Computed values

When PdTeS (space group Pca2_1, orthorhombic) is calculated with r²SCAN+rVV10, the mean atomic volume is 23.1 A^3/atom. In the lab, ZrOs2 (P63/mmc) shows a volume of 16.57 Å³/atom (diffraction). When ZrOs2 (space group P6_3/mmc, hexagonal) is calculated with PBE, the mean atomic volume is 16.9 A^3/atom. We ran PBE on Mg2AlNbO6 (space group R3, rhombohedral) and found that its mean atomic volume is 10.5 A^3/atom. When CoNiBe2 (space group Fm-3m, cubic) is calculated with r²SCAN, the mean atomic volume is 8.5 A^3/atom. We ran r²SCAN on CaSn2P2 (space group P-3m1) and found that its mean atomic volume is 26.4 A^3/atom. When Lu2YIr (space group Pnma, orthorhombic) is calculated with r²SCAN, the mean atomic volume is 25.3 A^3/atom. When Cs3InSn4 (space group Pmn2_1, orthorhombic) is calculated with r²SCAN, the mean atomic volume is 49.1 A^3/atom. We ran r²SCAN+U on LiNiMn3F12 (space group Fdd2, orthorhombic) and found that its mean atomic volume is 11.9 A^3/atom. When La2Ga2Br (space group R-3m, rhombohedral) is calculated with PBE, the mean atomic volume is 26.7 A^3/atom. When NbVSi (space group Pnma, orthorhombic) is calculated with r²SCAN, the mean atomic volume is 14.6 A^3/atom. When Na2PdS2 (space group Cmc2_1, orthorhombic) is calculated with PBE, the mean atomic volume is 20.6 A^3/atom. When CaRh5As3 (space group Cmcm, orthorhombic) is calculated with r²SCAN+rVV10, the mean atomic volume is 16.9 A^3/atom.